First-principles data

compound & space group & system & functional & remark & computed lowest direct band-gap energy E$_{dir}$ [eV] & experimental value \\
\hline
O$_6$Si$_2$Sn & C222 & - & DFT (LDA) & - & 3.169 & - \\
Ba$_2$O$_6$TiZr & P4/mmm & - & HSE03 & - & 3.474 & - \\
CdMg$_4$S$_5$ & R3m & - & DFT-PBEsol & - & 2.242 & - \\
OS$_3$Tl$_2$Y$_2$ & Pm & +2% biaxial strain in the (001) plane, other dimensions held & DFT-PBEsol & - & 1.810 & - \\
Ge$_3$Si & R3m & -0.75% biaxial strain in the (0001) plane & PBE0@PBE & - & 1.724 & - \\
SnSSe & P63mc & - & HSE06@PBE & - & 1.747 & - \\
TiSe2O6 & P21/c & +1.5% biaxial strain in the (100) plane & HSE03 & - & 3.837 & - \\
BaLiP & P$\bar{6}$2m & +0.8% biaxial strain in the (0001) plane & PBE+D3(BJ) & - & 0.711 & - \\
Mg2Zn2Se3Te & Cm & on the lattice of Mg2Cd2Se3Te & DFT-PBE & - & 1.059 & - \\
Si$_3$Sn & R3m & -1.5% uniaxial strain along [0001] & SCAN & - & 0.613 & - \\
AlAs$_2$Ga & P3m1 & at 0.5 GPa & PBE+D4 & - & 0.772 & - \\
Al$_3$GaN$_4$ & Pm$\bar{3}$m & at 12 GPa & HSE06@PBE & - & 3.668 & Al0.75Ga0.25N (alloy, wurtzite, P63mc): band gap 5.25 eV (film, 300 K, deep-UV photoluminescence) \\
CdHgS$_2$ & P3m1 & - & HSE06+D3(BJ) & - & 1.242 & - \\
Al$_2$InP$_3$ & Pmm2 & -2.4% biaxial strain in the (010) plane & HSE06@PBE & - & 1.921 & - \\
CdAl2SnO6 & P-3m1 & - & DFT-HSE06 & - & 0.365 & - \\
In$_4$SSe$_3$ & P3m1 & - & PBE0@PBE & - & 1.829 & - \\
S$_4$Se$_2$Sn$_2$Ti & P3m1 & +4.5% shear strain between [1-100] and [0001] & HSE03 & - & 0.875 & - \\
LaO$_9$Sb$_3$ & C222$_1$ & - & PBE0@PBE & - & 4.102 & - \\
GaInSe$_2$ & R3m & - & PBE0@PBE & doubtful: the step to a band edge, which was taken from another method's bands, may not hold here & 1.577 & - \\
wurtzite GaP & P63mc & -1.6% uniaxial strain along [0001] & HSE06@PBE & - & 2.000 & GaP (wurtzite, P63mc): band gap 2.13 eV (nanostructure, 4 K) \\
cubic Br$_3$CsPb & - & +2.4% uniaxial strain along [110] & revPBE & - & 1.827 & - \\
alpha-quartz O$_2$Si & - & -0.5% biaxial strain in the (0001) plane & PBE+D4 & - & 6.115 & unstrained O2Si (P42/mnm): optical gap 8.75 eV (single crystal, 290 K, optical absorption threshold) \\
BrCs$_3$I$_2$ & I4/mmm & - & DFT-r2SCAN & - & 4.436 & - \\
BaHf$_2$O$_6$Sr & Pmm2 & - & HSE06@PBE & - & 5.680 & - \\